| Formula | Space group | Case | Theory | Result | expt. |
|---|---|---|---|---|---|
| TlTaI2Cl6 | P-1 | - | r²SCAN+rVV10 | energy of formation -1.24 eV per atom | - |
| trilithium hexafluorovanadate | C2/m, no. 12 | - | r²SCAN+U | computed least direct gap 1.65 eV | - |
| Cu2SrSi2 | I4/mmm, no. 139 | compare: mixture | LDA against the same mixture | energy in LDA above the mixture of its competing phases -13 meV per atom | - |
| Au2NaCsTe2 | Ibam, no. 72 | - | vdW-DF3-opt2 | volume 35.1 Å³ per atom | - |
| antiperovskite BiMg3N | - | - | HSE06 hybrid DFT | computed least direct gap 1.50 eV | - |
| Pb12RuLa4 | Im-3m, no. 229 | without spin polarization | r2SCAN meta-GGA | computed band gap 0.00 eV | - |
| LiPHF5 | P-1, no. 2 | - | r2SCAN meta-GGA | volume 10.9 Å³ per atom | - |
| Al5W | P6_322, no. 182 | - | r2SCAN meta-GGA | phonon-limited resistivity at 300 K along the best direction in r2SCAN 9.69 μΩ cm | - |
| hafnium silicon telluride | P-3m1, no. 164 | - | rev-vdW-DF2 | volume 22.9 Å³ per atom | HfSiTe (P4/nmm): volume 21.84 Å³/atom (diffraction) |
| potassium tetrabromopalladate | P4/mmm, no. 123 | - | HSE06+D3 | energy of formation -1.33 eV per atom | formation enthalpy -1.389 eV/atom (298 K) |
| phosphoryl nitride | Cc, no. 9 | - | HSE06 hybrid DFT | volume 12.8 Å³ per atom | - |
| V2AlCoO8 | Cm, no. 8 | - | DFT (PBE) | volume 10.9 Å³ per atom | - |